Simulation summary

YAl(BO3)2 [R-3] / r²SCAN / magnetization M 0.00 μB per atom
tetragonal GaZrTe(001) slab [P4/nmm, tetragonal] / r²SCAN+rVV10 / electron work function 4.94 eV
monoclinic Cs$_{2}$Cd$_{2}$O$_{3}$(110) slab [C2/m, monoclinic] / r²SCAN+rVV10 / E$_{surf}$ 0.67 J m-2
tetragonal ScGeSbO$_{6}$ [P4$_{2}$nm, tetragonal] / r²SCAN / average volume per atom 10.9 Å^3/atom
tetragonal ZrCuSn$_{2}$ [P4/nmm, tetragonal] / PBEsol / theoretical density 8.34 g/cm3 / electronic DOS g(E$_{F}$) 0.51 per eV per atom
cubic barium gold nitride (Ba₃AuN) [Pm-3m, cubic] / r²SCAN+rVV10 / theoretical density 6.44 g/cm3 / signed distance to the hull of all other phases (positive above) 153 meV/atom / cohesive energy (E$_{coh}$) 3.59 eV atom⁻¹ / electronic DOS g(E$_{F}$) 0.79 per eV per atom
Pb3Mg4TiO12 [R3] / r²SCAN+rVV10 / average volume per atom 11.6 Å^3/atom
cubic MgCu$_{4}$In(100) slab [F$\bar{4}$3m, cubic] / RPBE / H adsorption energy (RPBE) -0.18 eV / CH$_{3}$ adsorption energy (RPBE) 0.98 eV / RPBE adsorption energy of H relative to that of CH$_{3}$ -1.17 eV
Ca2Th5Si12 [P6/mmm] / r²SCAN+rVV10 / magnetization M 0.00 μB per atom
trigonal Ba$_{2}$P [P$\bar{3}$m1, trigonal] / r²SCAN+rVV10 / magnetization M 0.00 μB per atom
MgZn2F6 [P-31m] / r²SCAN+rVV10 / electron effective mass 0.51 m_0
γ-Nb$_{4}$N$_{3}$ [I4/mmm, tetragonal] / PBE / theoretical density 8.19 g/cm3 / signed distance to the hull of all other phases (positive above) 54 meV/atom / cohesive energy (E$_{coh}$) 7.25 eV atom⁻¹ / electronic DOS g(E$_{F}$) 0.41 per eV per atom; vs experimental value: NbN0.75 (alloy, γ, I4/mmm): density = 8.32 g/cm³ (pycnometric)
LaRu3B2 [P6/mmm] / PBE / theoretical density 9.35 g/cm3 / signed distance to the hull of all other phases (positive above) 30 meV/atom / cohesive energy (E$_{coh}$) 6.56 eV atom⁻¹ / electronic DOS g(E$_{F}$) 0.65 per eV per atom
hexagonal TlCl$_{3}$ [P$\bar{6}$2c, hexagonal] / r²SCAN+rVV10 / average volume per atom 27.1 Å^3/atom
orthorhombic MoNi$_{6}$Si [Cmmm, orthorhombic] / r²SCAN / computed band gap 0.00 eV
Ca3Y3Pd7 [R3] / r²SCAN / theoretical density 6.61 g/cm3 / signed distance to the hull of all other phases (positive above) 41 meV/atom / cohesive energy (E$_{coh}$) 4.41 eV atom⁻¹ / electronic DOS g(E$_{F}$) 0.28 per eV per atom
tetragonal Ba$_{2}$Pd$_{2}$BBr$_{2}$ [I4/mmm, tetragonal] / r²SCAN+rVV10 / formation energy per atom -1.27 eV atom⁻¹
ThIr3B2 [P6/mmm] / r²SCAN+rVV10 / maximum local magnetic moment 0.11 Bohr magnetons / volume magnetization μ$_{0M}$ 0.03 T / unsigned degree of spin polarisation at E$_{F}$ 10 % / energy advantage of parallel spin alignment over the best alternative arrangement 5.4 meV per magnetic atom
HfZrAl4 [P63mc] / r²SCAN / theoretical density 6.03 g/cm3 / signed distance to the hull of all other phases (positive above) 1 meV/atom / cohesive energy (E$_{coh}$) 4.96 eV atom⁻¹ / electronic DOS g(E$_{F}$) 0.30 per eV per atom
ZrSn2O6 [Pnnm] / r²SCAN / theoretical density 6.33 g/cm3 / cohesive energy (E$_{coh}$) 5.72 eV atom⁻¹
wurtz-stannite Ag$_{2}$CdGeS$_{4}$ / r²SCAN / formation energy per atom -0.45 eV atom⁻¹
tetragonal CsRb$_{2}$BN$_{2}$ [I4/mmm, tetragonal] / r²SCAN+rVV10 / theoretical density 4.18 g/cm3 / signed distance to the hull of all other phases (positive above) 8 meV/atom / cohesive energy (E$_{coh}$) 3.61 eV atom⁻¹
monoclinic La$_{2}$Ni$_{8}$In$_{2}$H [C2/m, monoclinic], no spin / r²SCAN / average volume per atom 14.9 Å^3/atom
Cu(0.17% Ag) with Σ5(310) grain boundaries and 80 nm grain size / PBE with saddles / intragranular solute content X$_{g}$ 0.030 at% / E$_{segr}$ -0.693 eV
rhombohedral BaTa$_{2}$V$_{2}$O$_{11}$ [R$\bar{3}$m, rhombohedral] / DD-r²SCANH with spin-orbit coupling / computed band gap 5.02 eV; vs experimental value: band gap = 2.36 eV (powder, UV-vis diffuse reflectance)
tetragonal Mg$_{2}$PdAg(110) slab [P4/mmm, tetragonal] / r²SCAN+rVV10 / electron work function 4.14 eV
Pt$_{3}$Sn overlayer on Ir(111) (+1.5% strain, 110 °C) / PBE / minimum exchange energy with the second layer 0.73 eV / M–CO stretching frequency of atop CO 481 cm⁻¹ / wavenumber of the C–O stretching vibration of CO adsorbed atop 2063 cm⁻¹
orthorhombic PbZrF$_{6}$ [Cmme, orthorhombic], element: F, temperature: 800, vacancies: 0 / PET-MAD, by classical dynamics (remark: an upper limit) / base-10 logarithm of the tracer self-diffusion coefficient of fluorine (or an upper bound on it) in the perfect lattice at 800 K, from molecular dynamics with a universal machine-learning potential -7.40 cm²/s / universal-MLIP MD log₁₀(σ) for F ion conduction in the defect-free lattice at T = 800 K (value or upper bound) -2.32 S/cm
monoclinic TlBiO$_{2}$(NO$_{3}$)$_{2}$ [P2/c, monoclinic] / r²SCAN+rVV10 / theoretical density 6.63 g/cm3 / signed distance to the hull of all other phases (positive above) 22 meV/atom / cohesive energy (E$_{coh}$) 3.76 eV atom⁻¹
Cu/Re/Ru(0001) at 0 °C / PBE / mean d-band energy -2.65 eV / minimum exchange energy with the second layer 1.90 eV / M–CO stretching frequency of atop CO 419 cm⁻¹ / degree of surface coverage by CO 0.63 ML
trigonal Ni$_{2}$Ga$_{2}$Ge(01$\bar{1}$1) slab [P$\bar{3}$m1, trigonal] / RPBE (remark: on (01−11), C next to Ni, H to Ga and Ni) / DFT-RPBE energy of side-by-side CH$_{4}$ dissociation products 1.63 eV
GaAs:Be (40% GaP, [Be] = 10^17.9 cm⁻³, growth temperature 600 °C, anion share 0.7) / r²SCAN (remark: an upper limit) / decimal logarithm of the compensation charge density in cm⁻³ 12